DFT results

According to LDA, CoN (F-43m) (-1.2% uniaxial strain along [111]) has a DOS near EF (about ±0.2 eV) of 0.690 states/eV per atom, an average band velocity magnitude at EF of 5.112 10⁵ m/s, an elastic strain energy of 0.820 meV atom⁻¹ and a uniaxial stress (+ tensile, − compressive) of -2.320 GPa.
At the r²SCAN level, LiO (P42/mmc, No. 131) shows a DOS near EF (about ±0.2 eV) of 0.139 states/eV per atom.
At the MS2 level, W4TaN5 (P-6m2, No. 187) (lattice parameters set to TaNb4N5 values) shows a DOS near EF (about ±0.2 eV) of 0.464 states/eV per atom.
At the GGA-PBE level, TaZnPb3P4 (P-43m, No. 215) (8 GPa) shows a DOS near EF (about ±0.2 eV) of 0.475 states/eV per atom.
According to SCAN, CrPbSi (C2, No. 5) has a DOS near EF (about ±0.2 eV) of 0.561 states/eV per atom, a spin polarization ratio near the Fermi energy of 1.22 % and a largest atomic spin magnetic moment of 3.098 μ_B.
At the SCAN level, Sc2RuFeO6 (C2/m) shows a DOS near EF (about ±0.2 eV) of 0.246 states/eV per atom, a spin polarization ratio near the Fermi energy of -81.59 % and a largest atomic spin magnetic moment of 3.826 μ_B.
At the GGA-PBEsol level, ordered NbAs0.25P0.75 (Pmm2, No. 25) (+0.75% strain applied along the [010] axis) (remark: doubtful) shows a DOS near EF (about ±0.2 eV) of 0.133 states/eV per atom.
At the GGA-PBE level, Cd3Ta (Pm-3m, No. 221) (+0.5% equibiaxial strain in (001)) shows a DOS near EF (about ±0.2 eV) of 0.395 states/eV per atom, an average band velocity magnitude at EF of 5.031 10⁵ m/s, an elastic strain energy of 0.232 meV atom⁻¹ and a mean in-plane normal stress in the tension-positive convention of 0.610 GPa.
At the r²SCAN level, Te (Pm-3m, No. 221) shows a DOS near EF (about ±0.2 eV) of 0.538 states/eV per atom, an average band velocity magnitude at EF of 16.19 10⁵ m/s and an elastic modulus C44 of 2.49 GPa.
According to AM05, Cr2Se3 (R-3, No. 148) has a DOS near EF (about ±0.2 eV) of 0.168 states/eV per atom and a largest atomic spin magnetic moment of 2.638 μ_B. Experimentally, Cr2Se3 (R-3) has an ordered moment of 2.6 μB (for Cr, 6.5 K, quoted from the magnetic structure study of Adachi et al.).
According to GGA-PBEsol, Al3Cu4 (C2/m, No. 12) (-1% equibiaxial strain in (001)) has a DOS near EF (about ±0.2 eV) of 0.252 states/eV per atom, an elastic strain energy of 1.219 meV atom⁻¹ and a mean in-plane normal stress in the tension-positive convention of -1.821 GPa.
At the GGA-PBEsol level, ordered W0.5Mo0.5Si2 (C2/m, No. 12) (+1% equibiaxial strain in (001)) shows a DOS near EF (about ±0.2 eV) of 0.091 states/eV per atom, an elastic strain energy of 4.123 meV atom⁻¹ and a mean in-plane normal stress in the tension-positive convention of 5.145 GPa.